Computed values

- KGe3P3 (space group Pmc21), (001) plane strained biaxially by +1.2%: GGA-PBE calculated minimum direct energy gap 1.269 eV
- Sb4Ga3BN8 (space group Pm): r²SCAN calculated minimum direct energy gap 0.889 eV
- Sc2InAlN4 (space group P2/m), biaxially strained by -1.5% in the (001) plane, cell otherwise fixed: revTPSS calculated minimum direct energy gap 1.425 eV
- W3MoSe6Te2 (space group Pm): HSE06@PBE calculated minimum direct energy gap 1.406 eV
- PbSe, two-dimensional crystal: HSE06+D3(BJ) calculated minimum direct energy gap 2.663 eV
- PtPI, sheet, +2% biaxial strain in its plane: GGA-PBEsol calculated minimum direct energy gap 1.372 eV
- cubic perovskite RbMgF3 (space group Pm-3m): GGA-PBEsol calculated minimum direct energy gap 7.319 eV
- Ga3B2NP4 (space group R3m), sheared by +6.75% between the [0001] and [11-20] axes: r²SCAN (remark: doubtful: the gap is so narrow that the bands may be crossed or inverted) calculated minimum direct energy gap 0.055 eV
- PbSnF4 (space group C2221), biaxially strained by +2% in the (010) plane, cell otherwise fixed: GGA-PBEsol calculated minimum direct energy gap 3.234 eV; vs lab value: unstrained PbSnF4 (fluorite, Fm-3m): band gap = 3.5 eV (quenched to room temperature)
- ordered Cd0.5Hg0.5Te (space group P-4m2): HSE06 calculated minimum direct energy gap 0.571 eV
- B3 AlP, sheared by +3.38% between the [110] and [001] axes: GW (G₀W₀@PBE) calculated minimum direct energy gap 4.136 eV; vs lab value: unstrained AlP (F-43m): smallest direct gap = 3.6 eV (298 K)
- Sn2ZrHfO6 (space group Pmm2), constrained to the Ge2ZrHfO6 lattice: HSE06@PBE calculated minimum direct energy gap 2.768 eV
- cubic perovskite BaTiO3: MS2 calculated minimum direct energy gap 2.272 eV; vs lab value: band gap = 3.41 eV (thermal gap from high-temperature equilibrium conductivity (above 600 C), conductivity minimum vs PO2)
- Cd4SeTe3 (space group R3m), +3% biaxial strain in the (10-10) plane, other dimensions held: optB88-vdW (remark: doubtful: the gap is so narrow that the bands may be crossed or inverted) calculated minimum direct energy gap 0.079 eV
- sinoite (Si2N2O), (010) plane strained biaxially by +1.2%: GW (G₀W₀@PBE) calculated minimum direct energy gap 6.864 eV
- TaVO5 (space group Pm), under an applied pressure of 10 GPa: GW (G₀W₀@PBE) calculated minimum direct energy gap 2.674 eV
- RbO3Cl (space group R3m), +1.6% uniaxial deformation along [1-100], cell otherwise fixed: PBE+D3(BJ) calculated minimum direct energy gap 5.343 eV
- HfZrSiO6 (space group P3m1): PW91 calculated minimum direct energy gap 2.454 eV
- W4S7Se (space group P3m1), +2.4% biaxial strain in the (0001) plane: LDA (VWN) calculated minimum direct energy gap 1.054 eV
- MgZnSi2O6 (space group Cm), +2% axial strain in the [010] direction: PBE0@PBE calculated minimum direct energy gap 6.307 eV
- WMoO6 (space group Amm2), +2% biaxial strain in the (001) plane: HSE06@PBE calculated minimum direct energy gap 2.863 eV
- AlSb, (001) plane strained biaxially by -1.5%: GGA-PBE calculated minimum direct energy gap 1.698 eV; vs lab value: unstrained AlSb (F-43m): smallest direct gap = 2.22 eV (300 K)
- C (space group Fd-3m), +4.5% uniaxial deformation along [001], cell otherwise fixed: PBEsol0 calculated minimum direct energy gap 7.237 eV; vs lab value: unstrained C (diamond, Fd-3m): smallest direct gap = 7.3 eV (298 K)
- SrMgFeH6 (space group F-43m): GW (G₀W₀@PBE) calculated minimum direct energy gap 2.461 eV
- zinc-blende BP (space group F-43m): PBE0 calculated minimum direct energy gap 5.147 eV; vs lab value: BP (F-43m): smallest direct gap = 4.25 eV (film, photo- and electroreflectance)
- La2YLuO6 (space group Pm), constrained to the La2YScO6 lattice: B3LYP calculated minimum direct energy gap 5.072 eV
- HfZrSnS6 (space group P3m1): rev-vdW-DF2 calculated minimum direct energy gap 1.486 eV
- AgInAsCl (space group I212121), (001) plane strained biaxially by -2%: HSE06@PBE (remark: doubtful: the step to a band edge, which was taken from another method's bands, may not hold here) calculated minimum direct energy gap 1.044 eV
- 2H-WTe2: GW (G₀W₀@PBEsol) calculated minimum direct energy gap 1.298 eV
- Li7TaO6 (space group R3): LDA calculated minimum direct energy gap 4.715 eV
- MgAl2S2Se2 (space group I41md), +1.2% biaxial strain in the (001) plane: LDA calculated minimum direct energy gap 1.553 eV
- In2AlSbAs2 (space group Imm2), constrained to the In2GaSbAs2 lattice: HSE06 calculated minimum direct energy gap 1.006 eV